Calculated properties

Within RPBE, Tc2Al (space group I4/mmm) (-2.25% axial strain in the [001] direction) is found to have a calculated VBM–CBM gap of 0.00 eV.
Within DFT (PBE), Co3Mn (space group Pm-3m) (remark: doubtful) is found to have a cell volume per atom of 10.9 Å³/atom.
Within r2SCAN meta-GGA, Ta2NbVO10 (space group Pm) ((100) biaxial strain, ε = +2%) is found to have a cell volume per atom of 13.8 Å³/atom.
WMo2Si6 (space group C222) ((010) biaxial strain, ε = +1%) was studied in rSCAN, where its strain energy per atom equals 4.190 meV/atom and its mean in-plane stress (negative in compression) equals 5.048 GPa.
ordered AgCl0.5Br0.5 (space group P4/mmm) was studied in DFT (PBE), where its E_form equals -0.25 eV atom⁻¹.
InAl5N6 (space group Cm) ((100) biaxial strain, ε = -1.2%) was studied in HSE06@PBE, where its calculated VBM–CBM gap equals 3.93 eV.
anatase (titanium dioxide) ((100) biaxial strain, ε = -3%) was studied in optB86b-vdW, where its cell volume per atom equals 11.1 Å³/atom. Measurements on unstrained TiO2 (I41/amd) find a volume of 11.17 Å³/atom (diffraction).
SnPbSSe (space group R3m) was studied in B3PW91 (remark: doubtful: the step to a band edge, which was taken from another method's bands, may not hold here), where its calculated lowest direct band-gap energy E_dir equals 0.190 eV.
Within DFT (PBEsol), Na4BaS2Br2 (space group P4/mmm) (on the lattice of Na4BaS2I2) is found to have a relative permittivity εr (electronic contribution, averaged over directions) of 3.193 and a direction-averaged n(0) of 1.787.
Within SevenNet-0 (machine-learned potential), LaYCo4P4 (space group C2/m) ((001) biaxial strain, ε = +1%) is found to have a cell volume per atom of 14.9 Å³/atom.
AuBSi (space group P63/mmc) was studied in DFT-LDA, where its cell volume per atom equals 13.5 Å³/atom.
Within DFT (PBE), CSi4 (space group Cm) is found to have an E_form of 0.13 eV atom⁻¹.